Computed values

Cu₇InO₄ in P2/m, at 2 GPa by PW91 -> computed electronic band gap 0.00 eV
GaAl₂InO₆ in R3, +1% (0001) biaxial strain by DFT (PBE) -> energy relative to the unstrained structure 2.623 meV per atom, average in-plane stress (σxx + σyy)/2 (tensile > 0) 4.446 GPa
NaCl-type indium antimonide, +1.5% (001) biaxial strain, out-of-plane dimension fixed by SevenNet-l3i5 (machine-learned potential) (remark: without LO-TO splitting) -> maximum zone-center phonon frequency (no LO-TO splitting) 46 cm^-1 [experiment: unstrained InSb (F-43m): highest zone-centre phonon = 184.8 cm⁻¹]
CuCo in P3m1, -0.75% (0001) biaxial strain by DFT (PBE) -> volume 11.3 Å³/atom